Simulation summary

r2SCAN+rVV10 predicts that NaCl-type MgSe has a max. principal κL (300 K, BTE, r2SCAN) of 12.15 W/mK.
r2SCAN+rVV10 predicts that H5 Mg1 Rb3 [I4/mcm] has a V/N of 21 A^3/atom. Experiment gives H5 Mg1 Rb3 (P4/ncc) a volume of 22.23 Å³/atom (diffraction).
r²SCAN gives a (100) slab of Na1 O3 Pa1 [Pm-3m] (remark: may be polar) an E_surf of 1.4 J m-2.
r²SCAN predicts that Al8 Ca3 Mg1 [R3m] has a V/N of 21 A^3/atom.
r²SCAN gives Cr1 N2 Th1 [Pmmn] a modulus of rigidity (G) of 117 GPa and a Young's modulus of elasticity of 291 GPa.
r²SCAN gives a (321) slab of A15 Zr3Hg a workfunction of 3.5 eV.
HSE06 gives Pb4 S4 Sn1 Te1 [R3m] a calculated bandgap energy of 0.7 eV.
r²SCAN predicts that Al1 Cu1 Ge1 Se4 [I-4] has a calculated bandgap energy of 1.3 eV. As measured, Al1 Cu1 Ge1 Se4 (tetragonal) has a band gap of 2.34 eV.
r2SCAN+rVV10 predicts that Ba2 O3 Zn1 [C2/c] has an enthalpy of formation of -2.5 eV atom⁻¹.
Boltzmann equation in r2SCAN gives Ca3Al3N5 [P-1] a relative coherence contribution to the lattice thermal conductivity at 300 K (BTE, r2SCAN) of 10.59 %, a highest-to-lowest directional ratio of lattice thermal conductivity κl at 300 K obtained by solving the BTE with r2SCAN force constants of 1.40, a smallest eigenvalue of the κL tensor at 300 K (r2SCAN-BTE) of 4.69 W/mK, an average phonon linewidth-to-frequency ratio at 300 K from the Boltzmann transport equation with r2SCAN of 1.61 % and an avg. lattice thermal conductivity (LTC) at 300 K with the r2SCAN meta-GGA of 5.4 W/mK.
HSE06 predicts that NiSnBr6 [P-31c] has a calculated bandgap energy of 2.9 eV.
r2SCAN+rVV10 gives CuMgInTe3 [C2221] a bulk modulus K of 47 GPa.
derived from AMSET without the carriers' screening of phonons (r2SCAN's bands fitted to HSE06's, with spin-orbit coupling), and from the phonons' Boltzmann equation (r2SCAN+rVV10) predicts that Be1 Cd3 Te4 [P-43m] has a figure of merit zT at 600 K and optimal hole doping, with κl scaled from its 300 K value of 0.314.
r²SCAN predicts that Ag2 Be1 Se4 Sn1 [I-4] has a bulk modulus K of 56 GPa.
r²SCAN gives C3 In2 N6 [R-3c] a lattice thermal conductivity along the a axis at 300 K from the Boltzmann transport equation with r2SCAN of 3.41 W/mK, a lattice thermal conductivity along the b axis at 300 K (BTE, r2SCAN) of 3.41 W/mK, a κL along c at 300 K (r2SCAN-BTE) of 6.59 W/mK, a phonon mean free path at 50% cumulative lattice thermal conductivity at 300 K (BTE, r2SCAN) of 22.7 nm, an isotopically pure average lattice thermal conductivity at 300 K (r2SCAN, BTE) of 4.48 W/mK and a τ_4ph⁻¹/τ_tot⁻¹ for heat-carrying modes (r2SCAN-BTE, T = 300 K) of 33.0 %.
r²SCAN predicts that the (301) surface of Zr4NiCu [I422] (no spin) has an E_surf of 1.9 J m-2.